First-principles data

Q: What does DFT-HSE06 give for RbTlUCl6 (P-31c, No. 163)?
A: The calculated direct band gap is 3.23 eV.

Q: What does GW (G0W0 from r²SCAN) give for delafossite AgRhO2 (R-3m, No. 166)?
A: The calculated direct band gap is 1.66 eV, the QP renormalization factor Z_VBM is 0.71, the renormalisation factor Z at the conduction-band minimum is 0.76, the calculated energy gap including spin-orbit interaction is 1.47 eV and the calculated smallest direct gap including spin–orbit coupling (SOC) is 1.66 eV.
In the lab, AgRhO2 (R-3m) shows a band gap of 1.7 eV (powder, diffuse reflectance).

Task: estimate the DFT-HSE06 result for C18H10Cl2N2O2 (P-1, No. 2).
Answer: calculated direct band gap 1.82 eV and calculated energy gap including spin-orbit interaction 1.77 eV

Q: What does DFT-HSE06 give for Na2VBr2Cl2 (Cmmm)?
A: The calculated direct band gap is 4.33 eV.

Q: What does DFT-HSE06 give for Mg3Cd2O4(OH)2 (P-3m1, No. 164)?
A: The calculated direct band gap is 3.49 eV and the calculated energy gap including spin-orbit interaction is 3.49 eV.

Task: estimate the DFT-HSE06 result for K3H2I3 (C2/m).
Answer: calculated direct band gap 5.33 eV, calculated energy gap including spin-orbit interaction 4.98 eV and calculated smallest direct gap including spin–orbit coupling (SOC) 5.00 eV

Task: estimate the DFT-HSE06 result for DySnF7 (P21, No. 4) (remark: 4f levels left out).
Answer: calculated direct band gap 7.45 eV, calculated energy gap including spin-orbit interaction 7.45 eV and calculated smallest direct gap including spin–orbit coupling (SOC) 7.45 eV

Task: estimate the DFT-HSE06 result for Tl3HfF7 (R3m, No. 160).
Answer: calculated direct band gap 4.56 eV, calculated energy gap including spin-orbit interaction 4.19 eV and calculated smallest direct gap including spin–orbit coupling (SOC) 4.43 eV